Formula; Symmetry; System; Theory; Remark; Result; measured
ordered Mg0.25Cd0.375Hg0.375Te; P222; -; r2SCAN; -; electron effective mass m* 0.08 m0; -
HgAl5; P2/m; -; PBE+D3; doubtful: the k-mesh, or the interpolation on it, may be too coarse; mean density of states in a window of roughly ±0.2 eV centred on EF 0.373 states/eV per atom; -
CoZnO2; Cm; -1% biaxial strain in the (001) plane; PBEsol; -; "a-axis length 11.75 Å; cell parameter along the b axis 3.175 Å; c 7.630 Å; ρ_calc 5.654 g/cm^3; average nearest-neighbor distance ⟨dNN⟩ 1.945 Å; shortest O–neighbor distance in the first coordination shell 1.930 Å"; -
ordered Ta0.4Nb0.6N; R-3m; -; PET-OMAD-S (machine-learned potential); -; enthalpy of formation -1.16 eV/atom; -
ordered Si0.5Sn0.5; Fm-3m; biaxial ε∥ = +0.75%, (001) plane; PBE; without LO-TO splitting; highest phonon wavenumber at q = 0 (without LO–TO splitting) 189 1/cm; -
HfZr2SiO8; I-4; -; PBE; -; calculated energy band gap 4.15 eV; -
3C-SiC; F-43m; -; WC; doubtful: it includes the strain energy of another functional's geometry; energy relative to the R3m phase 0.91 meV/atom; -
Na3LiAl4O8; C2; on the lattice of LiCu3Al4O8; HSEsol; -; calculated energy band gap 5.82 eV; -
hexagonal WO3; P6/mmm; -; PBEsol; -; "a-axis length 7.407 Å; c 3.808 Å; ρ_calc 6.382 g/cm^3; average nearest-neighbor distance ⟨dNN⟩ 1.906 Å; minimum distance from W to any other atom 1.904 Å"; "a = 7.298, c = 3.899 Å (diffraction); WO3 (P21/c): density = 7.16 g/cm³ (specific gravity)"
sillimanite (Al2SiO5); Pnma; +3% biaxial strain in the (100) plane; SevenNet-0 (machine-learned potential); -; atomic volume 11.0 Å³ per atom; unstrained Al2SiO5 (Pnma): volume = 10.38 Å³/atom (298 K, diffraction)
α-PbF2; Pnma; +1% biaxial strain in the (010) plane; r2SCAN; -; static k value 40.2; unstrained PbF2 (phase not stated): static permittivity = 26.3 (298 K)
ordered In0.75Al0.25P0.5Sb0.5; R3m; +1% axial strain in the [11-20] direction; PBE; -; calculated energy band gap 0.00 eV; -